At the HSE06+D3(BJ) level, rhombohedral ordered Ge$_{2}$Sn$_{0.5}$Si$_{0.5}$N$_{4}$ (space group R3m, No. 160) (ε$_{biax}$ = +0.5% in the (0001) plane) shows a calculated smallest direct gap of 2.780 eV.
At the SevenNet-l3i5 (machine-learned potential) level, tetragonal rubidium scandium silver chloride Rb$_{2}$ScAgCl$_{6}$ (space group P4/mmm, No. 123) (uniaxial [110] strain of +1%) shows an energy relative to the unstrained cell of 0.213 meV/atom and a uniaxial stress, positive in tension of 0.226 GPa.
According to DFT (PBE), TiVO4 (space group P-421m) (-3% uniaxial strain along [001]) has a net magnetic moment of 0.17 μB per atom.
According to EAM (force field), Ta (space group Fm-3m) has a volume of 17.7 Å³ per atom. When Ta (P-421m) is measured, the volume is 18.41 Å³/atom (diffraction).
At the DFT (PBE) level, trigonal zirconium niobium vanadium nitride ZrNb$_{2}$V$_{3}$N$_{6}$ (space group P3m1, No. 156) shows a density of states within about 0.4 eV of the Fermi level of 0.406 states/eV per atom.
At the DFT-LDA level, h-boron nitride (space group P6$_{3}$/mmc, No. 194) ((0001) biaxial strain, ε$_{∥}$ = +2.4%, ε$_{⊥}$ = 0) shows a calculated smallest direct gap of 3.199 eV. In experiments on BN (hexagonal (h-BN), P63/mmc), the smallest direct gap is 6.4 eV (film, 300 K, photocurrent spectroscopy).
According to GFN1-xTB (tight binding), an atomically thin sheet of MoSSe has a calculated band gap of 1.27 eV.
According to rev-vdW-DF2, tetragonal magnesium tin selenide MgSnSe$_{2}$ (space group P4mm, No. 99) has a formation energy of -0.60 eV per atom.
According to r2SCAN meta-GGA, orthorhombic ordered InTe$_{0.5}$S$_{0.5}$ (space group Fmmm, No. 69) (ε$_{biax}$ = +1% in the (100) plane) has a volume of 30.7 Å³ per atom.
At the PET-OMat-S (machine-learned potential) level, orthorhombic intermetallic MnFe$_{3}$Co$_{2}$Ni$_{2}$ (space group Fmmm, No. 69) shows a formation energy of -0.01 eV per atom.
At the PBEsol+U level, monoclinic strontium ytterbium magnesium antimonide SrYbMg$_{4}$Sb$_{4}$ (space group P2/m, No. 10) (remark: 4f levels left out) shows a calculated band gap of 0.61 eV.
According to PBE+U, monoclinic barium vanadium oxide BaV$_{2}$O$_{5}$ (space group C2, No. 5) has a formation energy of -2.75 eV per atom.
At the HSE06@PBE level, 1T-hafnium(IV) sulfide (space group P$\bar{3}$m1, No. 164) ((0001) biaxial strain, ε$_{∥}$ = +2.4%, ε$_{⊥}$ = 0) shows a calculated smallest direct gap of 2.840 eV.
According to DFT (PBEsol), monoclinic intermetallic Ni$_{3}$Sn$_{2}$Bi$_{2}$ (space group Cm, No. 8) (uniaxial [100] strain of +2%) has a density of states within about 0.2 eV of the Fermi level of 0.453 states/eV per atom, an energy relative to the unstrained cell of 2.732 meV/atom and a uniaxial stress, positive in tension of 2.297 GPa.
At the PBE+D3(BJ) level, trigonal Ag$_{2}$MnSiO$_{4}$ (space group P$\bar{3}$m1, No. 164) shows a lattice constant a of 2.763 Å, a lattice constant c of 15.50 Å, a density of 5.878 g/cm³, a mean distance to the nearest neighbour of 2.049 Å, a shortest distance from Si to its first shell of neighbours of 1.828 Å and a longest distance from Si to its first shell of neighbours of 1.828 Å.
According to DFT (PBEsol), cubic mercury cadmium antimonide HgCdSb (space group F$\bar{4}$3m, No. 216) has a volume of 26.5 Å³ per atom.